DFT results

| crystal | symmetry | system | experiment | functional | remark | computed direct gap Eg,dir [eV] |
|---|---|---|---|---|---|---|
| MgZn3O4 (010) | P2_1/m, No. 11 | 6.0 Å film | Mg0.25Zn0.75O (alloy, wurtzite, P63mc): band gap = 3.8 eV (film, 300 K, optical absorption) | GGA-PBEsol | doubtful: the cell isn't fully relaxed | 0.542 |
| Be3ZnCd2Se3Te3 (10-10) | P31m, No. 157 | 6.1 Å film | - | sX-LDA | - | 2.639 |
| NaLaSe2 (10-10) | R-3m, No. 166 | 12.5 Å film | - | HSE | - | 2.616 |
| FrCuO (100) | Cmcm, No. 63 | 15.2 Å film | - | r2SCAN+D4 | - | 0.801 |
| MgSO4 | I-4, No. 82 | - | - | LDA | - | 5.482 |
| Mg3V2O8 | R-3m, No. 166 | - | Mg3V2O8 (Cmce): optical gap = 3.85 eV (fundamental absorption boundary, optical absorption) | TASK | - | 4.177 |
| Hf2Sn3S9Se | Cm, No. 8 | 2D form, 2 layers | - | HSEsol | - | 2.054 |
| SrRuSb2 (100) | P4/nmm, No. 129 | 4.4 Å film | - | HSE | - | 1.006 |